First-principles data

Th2S3-type titanium(III) oxide (1 0 0), 7.9 Å thick film
functional: DFT (PBEsol)
vacuum work function: 4.51 eV
lab value: Ti2O3 (R-3c): work function 3.9 eV (single crystal, (10-12) face, UHV cleaved)

rhombohedral ordered Ga0.6Al0.4P0.2As0.8 [R3m]
functional: SevenNet-l3i5 (machine-learned potential)
K_0: 65 GPa

trigonal ordered Ga0.5In0.5N [P3m1], neutral N vacancy (V_N) (next to 3 Ga and 1 In), 36-site supercell, all Δμ = 0 relative to the elemental phases
functional: r2SCAN meta-GGA
formation enthalpy: 2.92 eV

α-quartz SiO2 [P3221]
functional: DFT (PBE)
E_form: -2.80 eV atom⁻¹
lab value: formation enthalpy -910.9 kJ/mol, or -3.147 eV/atom (298 K, Kubaschewski thermochemical tables)

FeB-type TiSi [Pnma], (100) surface, 6.5 Å film
functional: DFT (PBE)
remark: doubtful
density of electronic states g(E) within roughly 0.2 eV on either side of the Fermi level: 0.594 states/eV per atom

Sr2TiMnO6 [P4/mmm]
functional: DFT (PBE)
largest single-site spin moment (m_max): 2.659 μB

SiGe [R-3m], (0001) surface, 6.5 Å film, hydrogen-capped
functional: DFT (PBE)
ionization potential (IP): 4.82 eV

monoclinic V3Ta3B4 [P2/m]
functional: PET-OMAD-S (machine-learned potential)
E_form: -0.70 eV atom⁻¹